Simulation summary

Within revTPSS, the Rh-Ag compound Rh2Ag (P-3m1) is found to have an atomic volume of 14.5 Å³/atom.

Within rev-vdW-DF2, TiPt2Se3S3 (R3) (1 + 1 superlattice) is found to have an atomic volume of 20.6 Å³/atom.

Within DFT-PBEsol, Zr8Co2IrPt (P4212) (2 + 2 superlattice) is found to have an atomic volume of 18.7 Å³/atom.

Within DFT-r2SCAN, Ta2NiRh (Pmm2) (1 + 1 superlattice) is found to have an atomic volume of 15.0 Å³/atom.

Y2Co3RuSi2Ge2 (Pmm2) (1 + 1 superlattice) was studied in DFT-r2SCAN (remark: doubtful), where its atomic volume equals 15.6 Å³/atom.

the strontium iridium rhodium boride SrIrRhB2 (F222) (1 + 1 superlattice) was studied in SevenNet-l3i5 (machine-learned potential), where its atomic volume equals 15.6 Å³/atom.

Within DFT-HSE06, L10 titanium aluminide is found to have an atomic volume of 16.0 Å³/atom.

Within optB88-vdW, Ir4In3Pb3 (P2/m) (1 + 1 superlattice) is found to have an atomic volume of 21.9 Å³/atom.

the La-Zr-Pd compound LaZr2Pd2 (I4/mmm) was studied in DFT-PBEsol, where its atomic volume equals 22.8 Å³/atom.

Within HSE12, Sc3BiSbTe (P2/c) (2 + 2 superlattice) is found to have an atomic volume of 25.7 Å³/atom.

Within DFT (LDA), laitakarite (Bi4Se2S) is found to have an atomic volume of 28.3 Å³/atom.

Within DFT-PBEsol, the palladium platinum zinc oxide PdPtZn2O4 (R-3m) (2 + 2 superlattice) is found to have an atomic volume of 11.3 Å³/atom.

Mg2SeS (Pmc21) (1 + 1 superlattice) was studied in B1WC, where its atomic volume equals 24.0 Å³/atom.

Within DFT-r2SCAN, YCo2Si (Cmcm) is found to have an atomic volume of 15.2 Å³/atom.

the cesium gold mercury telluride CsAuHgTe2 (Cmme) was studied in PET-OMat-S (machine-learned potential), where its atomic volume equals 39.9 Å³/atom.

Within rigid-ion Morse (force field), the barium lithium copper oxide BaLiCuO2 (P-4m2) (2 + 2 superlattice) (remark: doubtful: it relaxed to a cell whose proportions differ from the given one's by over 8%) is found to have an atomic volume of 16.2 Å³/atom.

the hafnium zirconium nitride Hf2ZrN (Cmmm) was studied in DFT-PBEsol, where its atomic volume equals 17.2 Å³/atom.

NaPoSeS (P2/c) (2 + 2 superlattice) was studied in DFT-PBEsol, where its atomic volume equals 24.9 Å³/atom.

Within PET-OMat-S (machine-learned potential), Cs2Cd2SbBi (P4mm) is found to have an atomic volume of 39.5 Å³/atom.

the Ru-Pt-Au compound RuPt4Au (Amm2) was studied in DFT-PBEsol, where its atomic volume equals 15.1 Å³/atom.

the chromium tungsten manganese oxide CrWMn2O8 (Amm2) (1 + 1 superlattice) was studied in MACE-MPA-0 (machine-learned potential), where its atomic volume equals 14.7 Å³/atom.

zinc-blende aluminum nitride was studied in PET-MAD-S 1.6 (machine-learned potential), where its atomic volume equals 10.4 Å³/atom. As measured, AlN (P63mc) has a volume of 10.43 Å³/atom (diffraction).

V3Mo3Si2 (R32) (1 + 1 superlattice) was studied in DFT-PBEsol, where its atomic volume equals 13.4 Å³/atom.

Within DFT-r2SCAN, Cu2C2N2SeS (Pc) (2 + 2 superlattice) is found to have an atomic volume of 18.2 Å³/atom.